Simulation summary

MACE-MPA-0 (machine-learned potential) gives monoclinic Ga<sub>2</sub>In<sub>6</sub>P<sub>6</sub>AsSb (Cm) an arithmetic mean of the Voigt and Reuss shear moduli of 27.44 GPa, a Young's modulus (Voigt–Reuss–Hill average) of 71.84 GPa, a maximum phonon frequency at Γ (simulation cell) of 334.7 cm⁻¹ and an enthalpy of mixing ΔH<sub>mix</sub> from the Cm end members In<sub>8</sub>P<sub>6</sub>AsSb and Ga<sub>8</sub>P<sub>6</sub>AsSb of 4.675 meV per atom.
PET-OMAD-S (machine-learned potential) predicts that orthorhombic WNbCSi (Pmm2) has an arithmetic mean of the Voigt and Reuss shear moduli of 105.1 GPa, a Young's modulus (Voigt–Reuss–Hill average) of 273.1 GPa and a Poisson's ratio (Hill) of 0.299.
MACE-MPA-0 (machine-learned potential) predicts that monoclinic Pd<sub>4</sub>NiCo<sub>2</sub>Fe (Pm) has an arithmetic mean of the Voigt and Reuss shear moduli of 71.73 GPa, a Young's modulus (Voigt–Reuss–Hill average) of 189.5 GPa, a maximum phonon frequency at Γ (simulation cell) of 243.0 cm⁻¹ and an enthalpy of mixing ΔH<sub>mix</sub> from the Pm end members FeCo<sub>2</sub>Ni<sub>5</sub> and FeCo<sub>2</sub>Pd<sub>5</sub> of 35.89 meV per atom.
PBEsol predicts that ringwoodite (dimagnesium silicate) has an arithmetic mean of the Voigt and Reuss shear moduli of 119.1 GPa, a Young's modulus (Voigt–Reuss–Hill average) of 294.0 GPa, an elastic stiffness constant C<sub>11</sub> of 327.5 GPa, an elastic stiffness constant C<sub>12</sub> of 113.0 GPa and an elastic stiffness constant C<sub>44</sub> of 127.7 GPa. In the lab, Mg2SiO4 (Fd-3m) shows a shear modulus of 119 GPa (ringwoodite), a C11 of 327 GPa (ringwoodite (γ), single crystal, Brillouin scattering), a C12 of 112 GPa (single crystal, Brillouin scattering) and a C44 of 126 GPa (γ, ringwoodite, spinel, 298 K). In the lab, Mg2SiO4 (Pnma) shows a Young's modulus of 198 GPa (296 K, from the bulk modulus and Poisson's ratio measured by Chung).
SevenNet-l3i5 (machine-learned potential) gives Al3InPAs3 (Amm2) an arithmetic mean of the Voigt and Reuss shear moduli of 31.87 GPa, a Young's modulus (Voigt–Reuss–Hill average) of 82.04 GPa, an enthalpy of mixing ΔH<sub>mix</sub> from the Amm2 end members In<sub>4</sub>PAs<sub>3</sub> and Al<sub>4</sub>PAs<sub>3</sub> of 8.991 meV per atom, a Poisson's ratio (Hill) of 0.287, an empirically predicted hardness H<sub>V</sub> of 4.812 GPa and a longitudinal acoustic velocity (polycrystalline average) of 5.260 km/s.
PET-OMat-S (machine-learned potential) gives TaNb2 (Fmmm) an arithmetic mean of the Voigt and Reuss shear moduli of 13.82 GPa, a Young's modulus (Voigt–Reuss–Hill average) of 40.38 GPa, a Poisson's ratio (Hill) of 0.461, a longitudinal acoustic velocity (polycrystalline average) of 4.155 km/s, a speed of sound (shear waves, polycrystal) of 1.116 km/s and a Debye temperature from elastic constants of 143.9 K.
SevenNet-0 (machine-learned potential) gives hexagonal Rh<sub>6</sub>LuLaB<sub>4</sub> (P6/mmm) an arithmetic mean of the Voigt and Reuss shear moduli of 65.48 GPa, a Young's modulus (Voigt–Reuss–Hill average) of 177.1 GPa, an elastic stiffness constant C<sub>11</sub> of 288.4 GPa, an elastic stiffness constant C<sub>12</sub> of 154.3 GPa, an elastic stiffness constant C<sub>13</sub> of 162.5 GPa and an elastic stiffness constant C<sub>33</sub> of 259.8 GPa.
MACE-MPA-0+D3(BJ) (machine-learned potential) gives monoclinic Al<sub>3</sub>LuO<sub>6</sub> (Cm) an arithmetic mean of the Voigt and Reuss shear moduli of 75.69 GPa, a Young's modulus (Voigt–Reuss–Hill average) of 197.1 GPa, a maximum phonon frequency at Γ (simulation cell) of 782.8 cm⁻¹, a Poisson's ratio (Hill) of 0.302, a longitudinal acoustic velocity (polycrystalline average) of 7.021 km/s and a speed of sound (shear waves, polycrystal) of 3.739 km/s.
PET-OMAD-S (machine-learned potential) gives In2GaAlSb3As (Cm) an arithmetic mean of the Voigt and Reuss shear moduli of 23.97 GPa, a Young's modulus (Voigt–Reuss–Hill average) of 61.79 GPa, a maximum phonon frequency at Γ (simulation cell) of 308.7 cm⁻¹ and an enthalpy of mixing ΔH<sub>mix</sub> from the Cm end members In<sub>2</sub>GaAlSb<sub>4</sub> and In<sub>2</sub>GaAlAs<sub>4</sub> of 2.992 meV per atom.
MACE-MPA-0 (machine-learned potential) predicts that monoclinic NiCoMo<sub>6</sub>B<sub>6</sub> (C2/m) has an arithmetic mean of the Voigt and Reuss shear moduli of 176.6 GPa, a Young's modulus (Voigt–Reuss–Hill average) of 455.7 GPa, a maximum phonon frequency at Γ (simulation cell) of 629.4 cm⁻¹, an enthalpy of mixing ΔH<sub>mix</sub> from the Cmcm end members Mo<sub>3</sub>CoB<sub>3</sub> and Mo<sub>3</sub>NiB<sub>3</sub> of -1.136 meV per atom, a Poisson's ratio (Hill) of 0.290 and a longitudinal acoustic velocity (polycrystalline average) of 8.267 km/s.
PET-OMat-S (machine-learned potential) gives Zr2TaTiSi8 (C222) an arithmetic mean of the Voigt and Reuss shear moduli of 100.8 GPa, a Young's modulus (Voigt–Reuss–Hill average) of 242.4 GPa, a maximum phonon frequency at Γ (simulation cell) of 396.1 cm⁻¹, an enthalpy of mixing ΔH<sub>mix</sub> from the F222 end members ZrTiSi<sub>4</sub> and ZrTaSi<sub>4</sub> of -2.345 meV per atom, a Poisson's ratio (Hill) of 0.202 and a longitudinal acoustic velocity (polycrystalline average) of 6.910 km/s.
PET-OMat-S (machine-learned potential) predicts that trigonal ZnCuS<sub>2</sub> (P3m1) has an arithmetic mean of the Voigt and Reuss shear moduli of 22.66 GPa, a Young's modulus (Voigt–Reuss–Hill average) of 61.63 GPa, an elastic stiffness constant C<sub>11</sub> of 104.8 GPa, an elastic stiffness constant C<sub>12</sub> of 62.12 GPa, an elastic stiffness constant C<sub>13</sub> of 48.32 GPa and an elastic stiffness constant C<sub>33</sub> of 135.7 GPa.
PET-OMAD-S (machine-learned potential) predicts that monoclinic Sb<sub>4</sub>Se<sub>3</sub>Te<sub>3</sub> (C2/m) has an arithmetic mean of the Voigt and Reuss shear moduli of 16.51 GPa, a Young's modulus (Voigt–Reuss–Hill average) of 42.26 GPa, a Poisson's ratio (Hill) of 0.280, a longitudinal acoustic velocity (polycrystalline average) of 2.933 km/s, a speed of sound (shear waves, polycrystal) of 1.621 km/s and a Debye temperature from elastic constants of 174.5 K.
PET-MAD-S 1.6 (machine-learned potential) predicts that orthorhombic MoW<sub>3</sub>Si<sub>8</sub> (Immm) has an arithmetic mean of the Voigt and Reuss shear moduli of 175.2 GPa, a Young's modulus (Voigt–Reuss–Hill average) of 406.9 GPa, a Poisson's ratio (Hill) of 0.162, a longitudinal acoustic velocity (polycrystalline average) of 6.918 km/s, a speed of sound (shear waves, polycrystal) of 4.395 km/s and a Debye temperature from elastic constants of 607.2 K.
MACE-MPA-0 (machine-learned potential) predicts that monoclinic GaAlSb<sub>2</sub> (Cm) has an arithmetic mean of the Voigt and Reuss shear moduli of 25.76 GPa, a Young's modulus (Voigt–Reuss–Hill average) of 66.18 GPa and a maximum phonon frequency at Γ (simulation cell) of 287.0 cm⁻¹.
rVV10 predicts that rhombohedral CdAsSe<sub>3</sub> (R-3) has an arithmetic mean of the Voigt and Reuss shear moduli of 14.20 GPa, a Young's modulus (Voigt–Reuss–Hill average) of 36.92 GPa, an elastic stiffness constant C<sub>11</sub> of 72.41 GPa, an elastic stiffness constant C<sub>12</sub> of 29.90 GPa, an elastic stiffness constant C<sub>13</sub> of 15.76 GPa and an elastic stiffness constant C<sub>33</sub> of 34.42 GPa.